## MgCd (Fd-3m)
r2SCAN results
volume: 21.1 Å³ per atom
expt.: MgCd (Pmma): volume = 21.31 Å³/atom (diffraction)